Simulation summary

Within r2SCAN meta-GGA, Sr$_{7}$Ag$_{3}$ [P6$_{3}$mc] is found to have a D$_{calc}$ of 3.82 g/cm3 and an E$_{coh}$ per atom of 2.29 eV per atom. NaCoF3 [Cmcm] was studied in r2SCAN+U, where its volume per atom equals 11.4 A^3/atom. Measurements on NaCoF3 (Pnma) find a volume of 11.83 Å³/atom (293 K, diffraction).